Q: What does BEEF-vdW give for Mn5Ni6Si in Immm (remark: doubtful: it includes the strain energy of another functional's geometry)?
A: The enthalpy of formation is -0.17 eV per atom.

Task: estimate the r²SCAN+SOC result for CeCu2BiO2Se2 in P4mm.
Answer: total magnetic moment per atom 0.11 μB/atom

Task: estimate the SevenNet-l3i5 (machine-learned potential) result for Cs6AgAuO2 in P-6m2.
Answer: average volume per atom 40.5 Å³ per atom

Task: estimate the HSE06+D3(BJ) result for C6H9N3S2 in P21 (biaxial ε∥ = -2.4%, (001) plane).
Answer: computed electronic band gap 2.82 eV

Task: estimate the PBEsol+U result for ordered BeZnS0.5Te1.5 in Pmm2 (under an applied pressure of 2 GPa).
Answer: average volume per atom 21.7 Å³ per atom

Q: What does r2SCAN give for FrCrS2 in R-3m?
A: The directional harmonic mean hole mass ⟨1/mh*⟩⁻¹ is 1.029 m_e, the GH is 36.15 GPa, the polycrystalline Young's modulus (Hill) is 89.41 GPa, the elastic constant C11 is 113.3 GPa, the elastic constant C12 is 29.02 GPa and the elastic constant C13 is 27.65 GPa.

Q: What does r2SCAN give for Ta3Nb2CN4 in P3m1?
A: The unit cell dimension a is 2.963 Å, the lattice constant c is 14.38 Å, the density is 12.10 g/cm^3 and the mean distance to the closest neighbouring atom is 2.220 Å.

Q: What does HSE06 give for La2RhGa4Ge2 in I4/mmm?
A: The computed electronic band gap is 0.00 eV.

Task: estimate the PBEsol result for Cs2Ag3I2Br3 in C2/m (remark: doubtful: it relaxed to a cell whose proportions differ from the given one's by over 8%).
Answer: average volume per atom 33.9 Å³ per atom

Task: estimate the TASK result for an atomically thin sheet of ordered W0.5Mo0.5O3 (+0.8% equibiaxial in-plane strain).
Answer: directional harmonic mean hole mass ⟨1/mh*⟩⁻¹ 1.174 m_e

Q: What does HSE06+D3 give for SO2 in Aea2 (at 3 GPa)?
A: The computed electronic band gap is 3.93 eV.

Q: What does B3PW91 give for wurtzite cadmium telluride?
A: The computed lowest direct bandgap is 1.829 eV.
In the lab, CdTe (P63mc) shows a band gap of 1.47 eV (film, UV-Vis absorption).

Q: What does PBEsol give for Ba3In2O5Se in P4/mmm (remark: without LO-TO splitting)?
A: The highest-frequency Γ mode without LO–TO splitting is 675 1/cm.

Q: What does N12 give for Hf3S4SeTe in P3m1 (biaxial ε∥ = -0.8%, (0001) plane)?
A: The density of states within about 0.2 eV of the Fermi energy is 0.224 states/eV per atom.

Task: estimate the r2SCAN result for Co8ZnInAl6 in Fmmm.
Answer: computed electronic band gap 0.00 eV

Task: estimate the SevenNet-0 (machine-learned potential) result for MgTi3Ir2NiIn2 in Amm2.
Answer: enthalpy of formation -0.48 eV per atom

Q: What does PBEsol give for AgAuNiBi in P3m1 (remark: without LO-TO splitting)?
A: The highest-frequency Γ mode without LO–TO splitting is 212 1/cm.

Task: estimate the HSEsol result for Ru3RhCo6 in P3m1 (+4.5% strain along the [1-100] axis, no transverse cell relaxation).
Answer: computed electronic band gap 0.00 eV

Task: estimate the r²SCAN+rVV10 result for BeHg2Zn2Se5 in R3m.
Answer: directional harmonic mean hole mass ⟨1/mh*⟩⁻¹ 0.183 m_e

Task: estimate the LDA result for Sr2Cu2Al in R-3m (biaxial ε∥ = -2.4%, (0001) plane).
Answer: computed electronic band gap 0.00 eV

Task: estimate the HSE06 result for rutile-type nickel difluoride.
Answer: computed electronic band gap 5.99 eV
Measurements on it find a band gap of 9.0 eV.

Q: What does PET-OMat-S (machine-learned potential) give for Ti2Ni4ZnAl in P-3m1?
A: The average volume per atom is 13.3 Å³ per atom.

Task: estimate the r²SCAN-L result for SrMg2Ta2O8 in R3m.
Answer: average volume per atom 13.9 Å³ per atom

Task: estimate the PET-OMAD-S (machine-learned potential) result for Cd3ZnTe2Se2 in Pm (P1 order with 58% unlike pairs).
Answer: GH 16.10 GPa, polycrystalline Young's modulus (Hill) 43.35 GPa, ω_max(Γ) of the simulation cell 211.5 1/cm, energy per atom referenced to the C2 atomic arrangement 5.647 meV atom⁻¹, ν (Hill average) 0.346 and polycrystalline longitudinal sound velocity 3.450 km s⁻¹

Task: estimate the r2SCAN result for SrCuInS3 in Cmcm (-1.5% uniaxial strain along [001], other dimensions held).
Answer: mean distance to the closest neighbouring atom 2.494 Å, distance from copper to the closest atom in its first coordination shell 2.325 Å and longest Cu–neighbour distance in the first coordination sphere 2.368 Å

Task: estimate the r2SCAN result for Pd2AuSn in Pmmm (in the Pd2CuSn lattice).
Answer: R(589 nm) 61.07 %, n at 589 nm 2.720, k at 589 nm 3.756, n at 193 nm 1.642 and k at 193 nm 1.792

Q: What does HSE06 give for MgCdSc3Ag in I4/mmm?
A: The density of states within about 0.4 eV of the Fermi energy is 0.588 states/eV per atom.

Q: What does HSE06+D3 give for C14H4Te12 in P21?
A: The computed lowest direct bandgap is 1.312 eV and the directional harmonic mean hole mass ⟨1/mh*⟩⁻¹ is 0.844 m_e.

Q: What does r²SCAN+rVV10 give for PdSe in P63/mmc?
A: The average volume per atom is 18.2 Å³ per atom.
Experimentally, PdSe (P42/mbc) has a volume of 19.50 Å³/atom (153 K, diffraction).

Q: What does LDA give for CuPtNi2Al2 in Amm2 (-0.8% uniaxial strain along [001])?
A: The density of states within about 0.2 eV of the Fermi energy is 0.436 states/eV per atom.

Q: What does r2SCAN give for wurtzite indium(III) antimonide (under uniaxial strain of -2.4% in the [0001] direction)?
A: The total energy per atom referenced to zero strain is 5.213 meV atom⁻¹ and the uniaxial stress (+ tensile, − compressive) is -1.978 GPa.

Task: estimate the rVV10+SOC result for CoGa2S4 in P-3m1.
Answer: total magnetic moment per atom 0.14 μB/atom